Task: estimate the HSE06+D3 result for BiAs5Se6Te3 in P3m1, no. 156.
Answer: volume 25.2 Å³ per atom

When PbTiO3 (I4/m) is measured, the volume is 14.65 Å³/atom (293 K, diffraction).
Task: estimate the PET-OMAD-S (machine-learned potential) result for PX-phase PbTiO3.
Answer: volume 14.6 Å³ per atom

Q: What does EAM (force field) give for MgZr2Pt9 in P4/mmm, no. 123 (+2% biaxial strain in the (110) plane)?
A: The volume is 17.0 Å³ per atom.

Task: estimate the PBEsol result for Hf3NbMn4 in Pmmm, no. 47.
Answer: volume 14.8 Å³ per atom

Q: What does r2SCAN+D3(BJ) give for CuSn2Zn3O6 in P4mm, no. 99?
A: The volume is 14.9 Å³ per atom.

Measurements on ZnPtF6 (R-3) find a volume of 12.37 Å³/atom (diffraction).
Q: What does PBEsol give for ZnPtF6 in P-31c?
A: The volume is 12.2 Å³ per atom.

Q: What does r2SCAN+rVV10 give for WMo2Te6 in P-6m2?
A: The volume is 26.6 Å³ per atom.

Task: estimate the r2SCAN result for Cd3PtGa3Ge2 in P-62m (at 9 GPa).
Answer: volume 17.4 Å³ per atom